DFT results

When Y3AsTe2 in P-3m1 (-0.75% biaxial strain in the (0001) plane) is calculated with HSE06 hybrid DFT, the density of states within about 0.2 eV of the Fermi level is 0.405 states/eV per atom, the energy relative to the unstrained cell is 1.006 meV/atom and the mean in-plane stress, positive in tension is -0.736 GPa.
When CdGa2S4 (I-4) is measured, the band gap is 3.44 eV (defect chalcopyrite, 298 K). When defect chalcopyrite CdGa₂S₄ is calculated with GLLB-SC, the calculated band gap is 3.8 eV.
When CdZn₂STe₂ in I4̄m2 is calculated with vdW-DF3-opt2, the calculated band gap is 0.6 eV.
Experimentally, unstrained Y2In (P63/mmc) has a volume of 28.26 Å³/atom (diffraction). We ran GGA-PBEsol on Y₂In in P6₃/mmc (-1.2% uniaxial strain along [1-100]) and found that its volume is 27 Å³ per atom.
Experiment gives ZnS (phase not stated) a band gap of 3.66 eV (300 K). We ran r²SCAN+D3(BJ)-ATM on 15R-ZnS in R3m and found that its calculated band gap is 2.8 eV.
When ZrPd2In in Fm-3m is calculated with GGA-PBEsol, the volume is 17 Å³ per atom.
When InHOSe in P21/m is calculated with r2SCAN meta-GGA, the lattice constant a is 6.059 Å, the lattice constant b is 3.798 Å, the lattice constant c is 6.385 Å, the density is 5.093 g/cm³, the mean distance to the nearest neighbour is 1.645 Å and the β of the conventional cell is 110.7 °.
We ran HSE06 hybrid DFT on AlSiTe in R-3m and found that its calculated band gap is 1.5 eV.